Calculated properties

PET-MAD-S 1.6 (machine-learned potential) run on tetragonal TiNb₃ (P4/nmm) finished: elastic constant C44 = 8.87 GPa, Poisson's ratio (Hill average) = 0.445, longitudinal speed of sound in a polycrystal = 4.129 km/s, transverse speed of sound in a polycrystal = 1.304 km/s, elastic Debye temperature = 168.7 K; vs observed: Ti0.25Nb0.75 (alloy, Im-3m): Debye temperature 254 K (calorimetric, low-temperature specific heat)
vdW-DF2 run on monoclinic As₂SSe₂ (C2/m) (remark: without LO-TO splitting) finished: highest zone-center phonon = 302 cm⁻¹
rVV10 run on monoclinic SnWS₄ (Cm) finished: volume = 21.9 Å³ per atom
DFT-r2SCAN run on NiZnSi (Pmmm) finished: density of states within about 0.2 eV of the Fermi level = 0.400 states/eV per atom, mean Fermi velocity = 6.731 10⁵ m/s
DFT-PBEsol run on NbRuPdCu (Pmmm) finished: volume = 14.0 Å³ per atom
PET-OMAD-S (machine-learned potential) run on tetragonal K₂SCl₄Br₂ (I4/m) finished: shear modulus (Hill average) = 5.24 GPa, Young's modulus (Hill average) = 13.89 GPa, elastic constant C11 = 25.41 GPa, elastic constant C12 = 4.16 GPa, elastic constant C13 = 9.15 GPa, elastic constant C33 = 23.68 GPa
SevenNet-0 (machine-learned potential) run on tetragonal BaIrNiAs₂ (I-4m2) finished: volume = 21.4 Å³ per atom
DFT-PBEsol run on orthorhombic Ir₃Zn (Cmmm) finished: lowest optical phonon at the zone centre (negative if imaginary) = 54.54 cm⁻¹, electron-phonon coupling constant λ = 0.586, electrons' mean free path at 300 K = 4.548 nm
DFT-r2SCAN run on rhombohedral Ga₄AlN₃Sb₂ (R3m) (remark: without LO-TO splitting) finished: highest zone-center phonon = 759 cm⁻¹
PET-OMat-S+D3(BJ) (machine-learned potential) run on Cs2MoOF5 (I4mm) finished: bulk modulus = 15 GPa
PET-OMAD-S (machine-learned potential) run on tetragonal CuHg₂InTe₄ (I-42m) finished: lowest optical phonon at the zone centre (negative if imaginary) = 24.14 cm⁻¹
optB86b-vdW run on orthorhombic Mn₂OsSi (Pmmm) (remark: doubtful: it includes the strain energy of another functional's geometry) finished: formation energy = -0.21 eV per atom
MACE-MPA-0 (machine-learned potential) run on tetragonal CeCuOS (P4/nmm) (remark: without LO-TO splitting) finished: highest zone-center phonon = 381 cm⁻¹
BEEF-vdW run on tetragonal TaGe₂ (tantalum digermanide) (I4/mmm), in the unit cell of MoGe₂ finished: calculated band gap = 0.00 eV; vs observed: unstrained TaGe2 (C40, P6222): band gap 0 eV (a metal, no gap)
optPBE-vdW run on Ti2Ga (P-62m) finished: volume = 16.7 Å³ per atom; vs observed: Ti2Ga (P63/mmc): volume 16.15 Å³/atom (diffraction)
HSEsol run on monoclinic HfVI₆ (C2/m), under biaxial strain of +0.75% in the (0001) plane finished: largest spin moment on one atom = 2.699 μB
DFT-PBEsol run on orthorhombic Ta₃Rh₅ (Cmmm), under biaxial strain of +0.8% in the (001) plane finished: calculated band gap = 0.00 eV
DFT-r2SCAN run on tetragonal Pb₃CdTe₄ (P4/mmm) finished: density = 7.749 g/cm³, mean distance to the nearest neighbour = 3.121 Å, lattice constant a = 4.567 Å, lattice constant c = 12.78 Å, mean distance from the Cd site to its 6 nearest neighbours = 3.165 Å
DFT-HSE06 run on trigonal Ge₄S₃Se₃Te₂ (P3m1), in the unit cell of Sn₄S₃Se₃Te₂ finished: calculated band gap = 0.00 eV
DD-RSH-CAM run on Föppl-structure lithium peroxide, -1.5% [11-20] uniaxial strain, lateral dimensions fixed finished: calculated smallest direct gap = 6.974 eV; vs observed: unstrained LiO (P63/mmc): optical gap 3.0 eV (powder, 295 K, UV/Vis diffuse reflectance)
WC run on rhombohedral BaCO₃ (barium carbonate) (R3m), under biaxial strain of +0.5% in the (0001) plane finished: calculated smallest direct gap = 4.741 eV
DFT-PBEsol run on orthorhombic SnSi₃CGe₃ (Amm2) (remark: without LO-TO splitting) finished: highest zone-center phonon = 640 cm⁻¹
DFT-PBEsol run on rhombohedral Ba₃Zn₃AsP₂H₃ (R3) finished: lowest optical phonon at the zone centre (negative if imaginary) = 77.13 cm⁻¹, mean electronic relative permittivity = 10.71, long-wavelength refractive index (mean over directions) = 3.273
DFT-r2SCAN run on TlCu3S2 (C2/m) finished: density = 7.065 g/cm³, mean distance to the nearest neighbour = 2.423 Å, lattice constant a = 14.43 Å, lattice constant b = 3.809 Å, lattice constant c = 8.418 Å, β of the conventional cell = 111.0 °; vs observed: a = 14.63, b = 3.863, c = 8.298 Å (experimental cell quoted from ICSD 23290, on the paper's own axes)
DFT-r2SCAN run on L12 Pt₃Ni (Pm-3m) (remark: doubtful: the run may have ended in a false, metastable or unconverged electronic or spin state; without LO-TO splitting) finished: highest zone-center phonon = 201 cm⁻¹
rev-vdW-DF2 run on trigonal BaCa₂P₂ (P-3m1), -1.5% [11-20] uniaxial strain finished: calculated band gap = 1.38 eV
DFT-HSE06 run on tetragonal La₃AuGa₂ (P4/mmm) finished: volume = 27.0 Å³ per atom
PBEsol+DMFT run on hexagonal AlPdGa (P-6m2) finished: calculated band gap = 0.00 eV
HSE06+BSE run on wurtzite BeS (P63mc), -1% biaxial strain in the (0001) plane finished: binding energy of the lowest direct exciton = 0.459 eV, energy of the lowest bright exciton = 5.909 eV, refractive index at 589 nm with excitons = 2.492
DFT-PBEsol run on hexagonal CdZn₂O₃ (P6₃mc), in the unit cell of MgZn₂O₃ (remark: doubtful: the gap is so narrow that the bands may be crossed or inverted) finished: calculated band gap = 0.08 eV
WC run on delafossite copper indium oxide (R-3m), strained +3.6% in shear between [0001] and [1-100] finished: calculated band gap = 0.27 eV
rVV10 run on monoclinic As₂Se₃ (arsenic(III) selenide) (C2/m), -3% [100] uniaxial strain finished: calculated band gap = 0.32 eV; vs observed: unstrained As2Se3 (amorphous): optical gap 1.7 eV (optical absorption edge)